Calculated properties

In experiments on SrHfO3 (Pnma), the band gap is 6.1 eV (film, spectroscopic ellipsometry). Within HSE06@PBE, SrHfO3 (space group Pnma) is found to have a computed band gap E<sub>g</sub> of 6.01 eV.
In experiments on unstrained ZrO2 (P21/c), the band gap is 5.5 eV. Within HSE06@PBE, monoclinic zirconium dioxide (space group No. 14) (+2% strain along the [010] axis, no transverse cell relaxation) is found to have a computed band gap E<sub>g</sub> of 5.55 eV.
As measured, GaAs0.5Sb0.5 (alloy, F-43m) has a band gap of 0.81 eV. Ga<sub>2</sub>AsSb (space group No. 115) was studied in RPBE (remark: doubtful: the gap is so narrow that the bands may be crossed or inverted), where its computed band gap E<sub>g</sub> equals 0.10 eV.
As measured, unstrained SnS2 (CdI2 type, P-3m1) has a band gap of 2.22 eV (single crystal, 300 K, indirect, allowed transitions, optical absorption). Within DFT-HSE06, 2H-tin(IV) sulfide (uniaxial [1-100] strain of +1%) is found to have a computed band gap E<sub>g</sub> of 1.82 eV.
InSc<sub>3</sub>N<sub>4</sub> (space group No. 123) (+2% strain along the [100] axis, no transverse cell relaxation) was studied in DFT-PBEsol, where its computed band gap E<sub>g</sub> equals 0.19 eV.
Measurements on TiO2 (P42/mnm) find a band gap of 3.0 eV (rutile). Within DFT-PBEsol, rutile titania (space group No. 136) is found to have a computed band gap E<sub>g</sub> of 1.82 eV.
AlIn<sub>2</sub>As<sub>3</sub> (space group No. 156) was studied in AM05, where its computed band gap E<sub>g</sub> equals 0.00 eV.
NbWCSi (space group No. 160) was studied in r²SCAN+rVV10, where its computed band gap E<sub>g</sub> equals 0.00 eV.